Calculations on Fe2CoMn (R3m, rhombohedral) (-1% biaxial strain parallel to (0001)) with PBE (remark: doubtful) yield a calculated band gap of 0.00 eV.

Calculations on Ge3Si5 (Amm2, orthorhombic) with WC yield a calculated band gap of 0.36 eV.

Calculations on hexagonal GeSb4Te7 (P-3m1) (-1% uniaxial strain along [0001]) with HSE06@PBE (remark: doubtful: the step to a band edge, which was taken from another method's bands, may not hold here) yield a calculated band gap of 0.23 eV. Measurements on GeSb4Te7 (amorphous) find an optical gap of 0.5 eV (film, optical transmission).

With B3LYP, we obtain for Li2SbBiO6 (R3, rhombohedral) a calculated band gap of 3.53 eV.

Calculations on Sc3InGaN5 (I4mm, tetragonal) with r2SCAN yield a calculated band gap of 0.84 eV.

With r2SCAN, we obtain for Al4PAs3 (P-43m) a calculated band gap of 1.69 eV.

With GW (G₀W₀@PBE), we obtain for B1 MgS (+2.25% biaxial strain parallel to (111)) a calculated band gap of 3.96 eV.

With RPBE, we obtain for CuAu-ordered GaAlN2 (P-4m2, tetragonal) (-2% biaxial strain parallel to (001)) a calculated band gap of 2.59 eV.

With r2SCAN, we obtain for TiSiN2O (Cc, monoclinic) a calculated band gap of 2.84 eV.

With PBEsol, we obtain for Si5C4Ge (Imm2, orthorhombic) (-0.75% biaxial strain parallel to (001)) a calculated band gap of 0.00 eV.

With LDA, we obtain for MoZrC2 (P3m1) a calculated band gap of 0.00 eV.

Calculations on SnSSe (P21/m, monoclinic) (+1.6% biaxial strain parallel to (100)) with PBE+D3 yield a calculated band gap of 0.55 eV. In the lab, SnSSe (alloy, P-3m1) shows a band gap of 1.59 eV (nanostructure, diffuse reflectance).

With LDA, we obtain for ZrHf3O8 (Cmmm, orthorhombic) a calculated band gap of 3.50 eV.

Calculations on WMo3Te8 (P-6m2, hexagonal) (uniaxially strained by +1% along [1-100]) with rVV10 yield a calculated band gap of 0.67 eV.

With PBEsol, we obtain for PdTiN2 (P63/mmc, hexagonal) (at the lattice parameters of CuTiN2) a calculated band gap of 0.00 eV.

With HSE06, we obtain for SnSiO4 (P2, monoclinic) (+1.6% biaxial strain parallel to (100)) a calculated band gap of 3.99 eV.

With PBEsol, we obtain for Ga4C (R-3m) (+0.5% biaxial strain in the (0001) plane) a calculated band gap of 0.00 eV.

Calculations on chalcopyrite BeSiN2 (I-42d) (+1.2% uniaxial strain along [001]) with PBE yield a calculated band gap of 3.59 eV.

Calculations on CsBiF4 (R-3m, rhombohedral) with HSE06@PBE yield a calculated band gap of 6.10 eV.

Calculations on SiO2 (Ima2, orthorhombic) with PBE yield a calculated band gap of 5.65 eV. Experiment gives SiO2 (quartz, P3121) a band gap of 9.0 eV (approximate).

With PBE+D3(BJ), we obtain for Sn3VS8 (Pmm2, orthorhombic) a calculated band gap of 0.00 eV.

Calculations on KAuC2N2 (R-3, rhombohedral) with SCAN yield a calculated band gap of 3.11 eV.

Calculations on Tl3AsSe2S (Cm, monoclinic) with PBEsol yield a calculated band gap of 0.32 eV.

Calculations on AgCu3O2 (R-3m, rhombohedral) with PBEsol yield a calculated band gap of 0.69 eV.